Computed values

Ag in Fm-3m
functional: DFT (PBEsol)
c44: 53.60 GPa
polycrystalline Poisson's ratio ν (Hill average): 0.365
v_L (polycrystal): 3.920 km/s
polycrystalline transverse sound velocity: 1.807 km/s
Debye temperature from elastic wave velocities: 237.4 K
lab value: C44 44 GPa (fcc, single crystal), Poisson's ratio 0.37 (fcc, annealed), longitudinal speed of sound 3.65 km/s (polycrystal, 295 K), transverse speed of sound 1600 m/s, Debye temperature 225 K (compiled low-temperature limit)

Ti3AlN4 in P3m1
functional: PET-OMAD-S (machine-learned potential)
c44: 76.02 GPa
polycrystalline Poisson's ratio ν (Hill average): 0.328
v_L (polycrystal): 8.654 km/s
polycrystalline transverse sound velocity: 4.378 km/s
Debye temperature from elastic wave velocities: 647.2 K

TiNb2N3 in P-3m1
functional: PET-OMat-S (machine-learned potential)
c44: 160.8 GPa
polycrystalline Poisson's ratio ν (Hill average): 0.323
v_L (polycrystal): 7.630 km/s
polycrystalline transverse sound velocity: 3.905 km/s
Debye temperature from elastic wave velocities: 593.8 K

SiC in P3m1
functional: GFN1-xTB (tight binding)
c44: 101.1 GPa
polycrystalline Poisson's ratio ν (Hill average): 0.238
v_L (polycrystal): 11.30 km/s
polycrystalline transverse sound velocity: 6.623 km/s
Debye temperature from elastic wave velocities: 969.0 K
lab value: SiC (3C, F-43m): Debye temperature 1200 K (300 K); SiC (P63mc): Poisson's ratio 0.17 (ceramic, X-ray elastic constant from (2.0.15) plane, sintered, textured, X-ray diffraction under bending); SiC (phase not stated): longitudinal speed of sound 12000 m/s (ceramic, sintered, typical value), transverse speed of sound 7.27 km/s

NiClI in R3m
functional: PET-OMat-S+D3(BJ) (machine-learned potential)
c44: 11.98 GPa

SnPbSi6 in R3m
functional: DFT (PBE)
c44: 38.72 GPa

Ti4NbN5 in I4/m
functional: PET-OMat-S (machine-learned potential)
c44: 126.9 GPa
polycrystalline Poisson's ratio ν (Hill average): 0.269
v_L (polycrystal): 8.976 km/s
polycrystalline transverse sound velocity: 5.047 km/s
Debye temperature from elastic wave velocities: 778.1 K

BaAl2HfO6 in P4/mmm
functional: MACE-MPA-0 (machine-learned potential)
c44: 94.06 GPa
polycrystalline Poisson's ratio ν (Hill average): 0.286
v_L (polycrystal): 6.482 km/s
polycrystalline transverse sound velocity: 3.549 km/s
Debye temperature from elastic wave velocities: 532.3 K

Pd
functional: DFT (PBEsol)
c44: 83.88 GPa
lab value: C44 71.73 GPa (fcc, single crystal, 300 K, adiabatic)

Cu3Au-type PtCu3
functional: rev-vdW-DF2
c44: 85.18 GPa
polycrystalline Poisson's ratio ν (Hill average): 0.352
v_L (polycrystal): 4.464 km/s
polycrystalline transverse sound velocity: 2.131 km/s
Debye temperature from elastic wave velocities: 304.0 K

Zr3Si3N8 in P-6
functional: MACE-MPA-0 (machine-learned potential)
c44: 19.71 GPa
polycrystalline Poisson's ratio ν (Hill average): 0.434

YSc3GaN5 in R3m
functional: PET-MAD-S 1.6 (machine-learned potential)
c44: 108.1 GPa

TiSiC2 in P6_3mc
functional: MACE-MPA-0 (machine-learned potential)
c44: 62.83 GPa

ScInN2 in P-6m2
functional: PET-OMat-S (machine-learned potential)
c44: 95.03 GPa

In2NP in P-4m2
functional: DFT (r2SCAN)
c44: 51.47 GPa
polycrystalline Poisson's ratio ν (Hill average): 0.320
Vickers hardness (empirical model): 5.884 GPa
v_L (polycrystal): 5.099 km/s
polycrystalline transverse sound velocity: 2.623 km/s
Debye temperature from elastic wave velocities: 321.5 K

InGa4As5 in R3m
functional: GFN1-xTB (tight binding)
c44: 22.37 GPa
polycrystalline Poisson's ratio ν (Hill average): 0.302
Vickers hardness (empirical model): 3.995 GPa
v_L (polycrystal): 4.214 km/s
polycrystalline transverse sound velocity: 2.242 km/s
Debye temperature from elastic wave velocities: 257.7 K

hexagonal-diamond Ge in P6_3/mmc
functional: AM05
remark: doubtful
c44: 36.92 GPa
polycrystalline Poisson's ratio ν (Hill average): 0.213
Vickers hardness (empirical model): 7.030 GPa
v_L (polycrystal): 4.954 km/s
polycrystalline transverse sound velocity: 2.993 km/s
Debye temperature from elastic wave velocities: 345.4 K
lab value: Ge (Fd-3m): Poisson's ratio 0.207 (isotropic average of measured elastic constants), microindentation hardness 7.644 GPa, longitudinal speed of sound 5.5 km/s (single crystal), transverse speed of sound 3.18 km/s (298 K, quasi-isotropic); Ge (phase not stated): Debye temperature 374 K (low temperature limit)

In2PAs in P3m1
functional: DFT (PBE)
c44: 22.75 GPa
polycrystalline Poisson's ratio ν (Hill average): 0.282
Vickers hardness (empirical model): 4.096 GPa
v_L (polycrystal): 4.256 km/s
polycrystalline transverse sound velocity: 2.346 km/s
Debye temperature from elastic wave velocities: 255.5 K

In2CuSn in P4/mmm
functional: PET-OMat-S (machine-learned potential)
c44: 7.88 GPa
polycrystalline Poisson's ratio ν (Hill average): 0.416
v_L (polycrystal): 2.873 km/s
polycrystalline transverse sound velocity: 1.087 km/s
Debye temperature from elastic wave velocities: 129.8 K

ScLuAl2O6 in P-3m1
functional: MACE-MPA-0 (machine-learned potential)
c44: 141.8 GPa

Al2PAs in P3m1
functional: PET-OMAD-S+D3(BJ) (machine-learned potential)
c44: 31.07 GPa
polycrystalline Poisson's ratio ν (Hill average): 0.303
Vickers hardness (empirical model): 5.694 GPa
v_L (polycrystal): 6.502 km/s
polycrystalline transverse sound velocity: 3.460 km/s
Debye temperature from elastic wave velocities: 416.7 K

CdHgZnTe3 in P3m1
functional: Stillinger-Weber (force field)
c44: 14.52 GPa
polycrystalline Poisson's ratio ν (Hill average): 0.330
v_L (polycrystal): 3.261 km/s
polycrystalline transverse sound velocity: 1.645 km/s
Debye temperature from elastic wave velocities: 173.2 K

KNbS3 in R3m
functional: DFT (PBE)
c44: 2.32 GPa

Li3Pb in Fm-3m
functional: DFT (PBE)
c44: 31.33 GPa
polycrystalline Poisson's ratio ν (Hill average): 0.218